With MACE-MPA-0 (machine-learned potential), we obtain for W2Ir3Zn (space group P4/mmm) a bulk modulus of 287 GPa.
Calculations on WNi3 (space group P21/m) with PBEsol yield an energy of formation of -0.12 eV/atom.
In experiments on unstrained MnCo2Si (Fm-3m), the saturation moment per atom is 1.225 μB. Calculations on Heusler MnCo2Si (space group Fm-3m) ((001)-plane biaxial strain: -1.6%) with SCAN yield a net moment of 1.25 μB/atom.
With r2SCAN+D3(BJ), we obtain for Mg4Au3Sn (space group R-3m) a density of states within about 0.2 eV of the Fermi level of 0.281 states/eV per atom.
With PBEsol, we obtain for Ni3Sn-type Ni3In a density of states within about 0.2 eV of the Fermi level of 1.133 states/eV per atom, a spin polarisation near the Fermi level of -37.11 % and a largest spin moment on one atom of 0.167 μB.
Calculations on In3AlP2Sb2 (space group P3m1) with PBEsol yield a volume of 28.4 Å³/atom.
Calculations on Ta5Cr2 (space group R-3m) with r2SCAN yield a volume of 16.2 Å³/atom.
Calculations on Ru2Cu4Al5In3 (space group C2) with PET-OMat-S (machine-learned potential) yield a shear modulus (Hill average) of 40.88 GPa, a Young's modulus (Hill average) of 108.4 GPa, a Poisson's ratio (Hill average) of 0.326, a longitudinal speed of sound in a polycrystal of 4.862 km/s, a transverse speed of sound in a polycrystal of 2.468 km/s and an elastic Debye temperature of 323.3 K.
Calculations on CaInZnSi2 (space group I-4m2) with HISS yield a density of states within about 0.2 eV of the Fermi level of 0.258 states/eV per atom.
Calculations on ZnHgSe2 (space group P-4m2) with HSE06 yield a theoretical band gap of 0.89 eV.
Calculations on La2Y4Li5Cu (space group I4/mmm) with SevenNet-l3i5 (machine-learned potential) yield a shear modulus (Hill average) of 9.86 GPa, a Young's modulus (Hill average) of 26.90 GPa, an elastic constant C11 of 49.71 GPa, an elastic constant C12 of 26.09 GPa, an elastic constant C13 of 27.71 GPa and an elastic constant C33 of 38.27 GPa.
Calculations on AlB2N3 (space group P-6m2) with rVV10 yield a volume of 10.9 Å³/atom.
Calculations on Sn4Zn4Te3Se5 (space group Cmm2) (Cmm2 order with 58% unlike pairs) with rev-vdW-DF2 yield an energy of formation of -0.36 eV/atom.
With LDA, we obtain for SeO3 (selenium trioxide) (space group P-421c) (at p = 6 GPa) a theoretical band gap of 2.41 eV.
With HSE06, we obtain for Ba4TiSn2RuO12 (space group R-3m) a net moment of 0.10 μB/atom.
Calculations on Ba3CdO4 (space group Cmmm) (lattice parameters set to Ba3SrO4 values) with HSE06 yield a mean electron mass of 0.33 m_e.
Calculations on KBiN2 (space group Fd-3m) with WC yield a volume of 27.5 Å³/atom.
Calculations on NbCo4Ti5 (space group P4/mmm) with PBEsol+SOC yield a theoretical band gap of 0.00 eV.
Calculations on CoCu5 (space group P2/m) with PBEsol (remark: without LO-TO splitting) yield a top optical phonon of 271 cm-1.
Calculations on Rh3Zn2Sb (space group P-3m1) with PET-OMAD-S (machine-learned potential) yield a volume of 14.3 Å³/atom.
Calculations on W4IrPt3 (space group Fmm2) with SCAN yield a density of states within about 0.2 eV of the Fermi level of 0.461 states/eV per atom.
With HSE06+D3, we obtain for C4H9NO2Se (space group P-1) a theoretical band gap of 5.13 eV.
Calculations on Hf3ZrSb4O2 (space group Amm2) with vdW-DF3-opt1 yield a density of states within about 0.2 eV of the Fermi level of 0.174 states/eV per atom.
With MACE-MPA-0 (machine-learned potential), we obtain for Cr5Ir (space group P4/mmm) ((001)-plane biaxial strain: -3%) an energy relative to the unstrained cell of 16.45 meV/atom and a mean in-plane stress, positive in tension of -6.821 GPa.
Calculations on NdIrAs (space group I41md) with MS-B86bl yield a net moment of 1.08 μB/atom.
With PBEsol, we obtain for NiGe3S4 (space group Pmmm) (lattice parameters set to SnGe3S4 values) a mean distance to the nearest neighbour of 2.631 Å and a mean distance from the Ni site to its 6 nearest neighbours of 2.599 Å.
With r2SCAN, we obtain for InGaB4As6 (space group Cm) (ε_[001] = -3%, uniaxial) a volume of 16.7 Å³/atom.
With vdW-DF-cx, we obtain for ZrRuSi (space group Pnma) (remark: doubtful: it includes the strain energy of another functional's geometry) an energy of formation of -0.92 eV/atom.
Calculations on MnNi5Fe2 (space group I4/mmm) with TM yield a density of states within about 0.2 eV of the Fermi level of 0.612 states/eV per atom, a spin polarisation near the Fermi level of -31.67 % and a largest spin moment on one atom of 3.301 μB.
With LDA, we obtain for Ca2CrO3Br (space group P4/nmm) (remark: not the ground state) a net moment of 0.43 μB/atom.
With HSE06, we obtain for YGaF6 (space group Fm-3m) an energy of formation of -3.58 eV/atom.
Calculations on CuAu-ordered AgInSe2 (space group P-4m2) with r2SCAN yield an energy relative to the I-42d order of 11.78 meV/atom.